Simulation summary

compound & symmetry & system & method & remark & calculated band gap E$_g$ [eV] & measured \\
\hline
PbO & I4/m, tetragonal & - & HISS & - & 2.6 & PbO (P4/nmm): band gap = 1.94 eV (300 K, optical absorption) \\
HfAg2 & P4/nmm & at 5 GPa & rev-vdW-DF2 & - & 0.0 & - \\
orthorhombic SiS$_2$ & Ibam, orthorhombic & - & PBEsol+D3(BJ) & doubtful: it relaxed to a cell whose proportions differ from the given one's by over 8% & 2.4 & - \\
Hf$_4$GeSi & I422, tetragonal & - & DFT-PBEsol & - & 0.0 & - \\
AgMnInS$_3$ & P1, triclinic & biaxially strained by +1% in the (001) plane & DFT-HSE06 & - & 1.7 & - \\
BaCu$_2$SiSe$_2$Te$_2$ & C2, monoclinic & - & HSE12s & - & 1.9 & - \\
CaNiF$_6$ & R-3, rhombohedral & - & DFT-r2SCAN & - & 2.4 & - \\
cubic diamond (C) & - & uniaxial strain ∥ [111]: +2.4% & DFT-HSE06 & - & 5.3 & unstrained C (diamond, Fd-3m): band gap = 5.45 eV (298 K) \\
hexagonal Ge2Bi2Te5 & P-3m1 & - & DFT-HSE06 & - & 1.0 & - \\
NaAlSe$_2$O$_8$ & C2/m, monoclinic & - & DFT-r2SCAN & - & 4.0 & - \\
Rb$_2$AsOF$_5$ & I4mm, tetragonal & biaxially strained by +0.5% in the (110) plane & HISS & - & 6.5 & - \\
Ba$_3$Mg$_2$As$_4$ & C2/m, monoclinic & - & DFT-HSE06 & - & 0.2 & - \\